{"compound": "SrCa2AlO4F", "space_group": "I4/mcm", "method": "r2SCAN", "density [g/cm³]": 4.07, "energy above competing phases [meV/atom]": 5, "cohesive energy [eV/atom]": 5.85}
{"compound": "K2CaSiO4", "space_group": "Pca21", "method": "HSE06", "computed least direct gap [eV]": 5.33}
{"compound": "Mg2Pt4Si", "space_group": "P4/mmm", "system": "(001) surface", "method": "r2SCAN", "work function [eV]": 5.2}
{"compound": "Li2Cu2Al", "space_group": "R-3m", "method": "r2SCAN", "density [g/cm³]": 4.32, "energy above competing phases [meV/atom]": 23, "cohesive energy [eV/atom]": 3.05, "states at Fermi level [per eV per atom]": 0.32}
{"compound": "Ba3Ca2As2Te2", "space_group": "R-3m", "system": "neutral vacancy on the tellurium sublattice", "method": "r²SCAN+rVV10", "change of the net moment by a vacancy [μB]": 0.99}
{"compound": "ZnInAlO4", "space_group": "Cmcm", "method": "HSE06", "volume [Å³ per atom]": 12}
{"compound": "Rb2PbTiO4", "space_group": "R3m", "method": "r2SCAN", "computed band gap [eV]": 4.3}
{"compound": "InPF6", "space_group": "R-3", "method": "derived from HSE06, and from the study of self-trapping (r²SCAN, with the carrier's self-interaction removed), with any spin-orbit correction", "computed band gap, with any spin-orbit shift, less the depth of the self-trapped hole's level [eV]": 1.58}
{"compound": "Cs5Rb10Cu15SbO4(AsO4)9", "space_group": "Cm", "method": "r2SCAN", "volume [Å³ per atom]": 18}
{"compound": "MoRu3", "space_group": "P-6m2", "method": "r2SCAN", "energy of formation [eV per atom]": 0.1}
{"compound": "Na2CN2", "space_group": "C2/m", "method": "r2SCAN", "volume [Å³ per atom]": 13}
{"compound": "CsSbO2", "space_group": "C2/c", "system": "germanium-on-antimony substitution", "method": "r²SCAN+rVV10, against HSE06's band edges", "defect's acceptor level, above the valence-band top [eV]": 2.12, "defect's deepest level, from the nearer band edge [eV]": 1.34}
{"compound": "HfRuIrIn", "space_group": "P63mc", "method": "r2SCAN", "bulk modulus [GPa]": 175}
{"compound": "TlV8Se14S2", "space_group": "Pmm2", "method": "r2SCAN", "density [g/cm³]": 4.61, "energy above competing phases [meV/atom]": 31, "cohesive energy [eV/atom]": 4.08}
{"compound": "Al2Si2O7", "space_group": "P-1", "system": "fluorine-on-oxygen substitution", "method": "r²SCAN, against HSE06's band edges", "defect's donor level, below the conduction-band bottom [eV]": 1.61, "defect's acceptor level, above the valence-band top [eV]": 5.41, "depth of F's deepest level [eV]": 1.61}
{"compound": "stannite Ag2CdGeSe4", "method": "r2SCAN", "net moment [μB per atom]": 0.0}
{"compound": "Ba6Ti3Te2O18", "space_group": "Cm", "method": "r2SCAN", "volume [Å³ per atom]": 14}
{"compound": "Hg8GaGe2AsTe16", "space_group": "P-4", "method": "HSE06", "computed band gap [eV]": 0.1}
{"compound": "La8Ti7IrNb7MoO48", "space_group": "P1", "method": "r²SCANh", "energy of formation [eV per atom]": -3.3}
{"compound": "PdPtIn2", "space_group": "P4/mmm", "method": "r2SCAN", "energy of formation [eV per atom]": -0.5}
{"compound": "Ba2Cd3O5", "space_group": "C2/m", "system": "start: r²SCAN", "method": "GW (G0W0 from r²SCAN)", "computed band gap [eV]": 2.0}
{"compound": "Cu2MgO4", "space_group": "I41/a", "method": "r2SCAN", "bulk modulus [GPa]": 145}
{"compound": "NaPtIn2", "space_group": "Fm-3m", "method": "r²SCAN+rVV10", "net moment [μB per atom]": 0.0}
{"compound": "BiSeI", "space_group": "P321", "method": "rev-vdW-DF2", "volume [Å³ per atom]": 36, "experiment": "BiSeI (Pnma): volume 32.34 Å³/atom (293 K, diffraction)"}
{"compound": "BaSrSmAgO5", "space_group": "Pmc21", "method": "HSE06", "remark": "4f levels left out", "computed band gap [eV]": 2.4}
{"compound": "Be3BN3", "space_group": "P63/mmc", "method": "r2SCAN", "volume [Å³ per atom]": 8}
{"compound": "MgSc8(SH)6S10", "space_group": "C2", "method": "r2SCAN", "energy of formation [eV per atom]": -1.5}
{"compound": "Au2SiS3", "space_group": "Fmmm", "method": "r²SCAN+rVV10", "energy of formation [eV per atom]": -0.4}
{"compound": "Ga2Si2O7", "space_group": "C2/m", "method": "r2SCAN", "density [g/cm³]": 4.47, "energy above competing phases [meV/atom]": 60, "cohesive energy [eV/atom]": 5.71}
{"compound": "Li4Zn27TeO32", "space_group": "P-4", "method": "r2SCAN", "density [g/cm³]": 5.34, "energy above competing phases [meV/atom]": 81, "cohesive energy [eV/atom]": 3.77}
{"compound": "CdZn2BeS4", "space_group": "Pmn21", "method": "r2SCAN", "net moment [μB per atom]": 0.0}
{"compound": "ThAg35", "space_group": "P-6m2", "system": "(10-11) facet", "method": "r2SCAN", "surface energy [J/m²]": 1.0}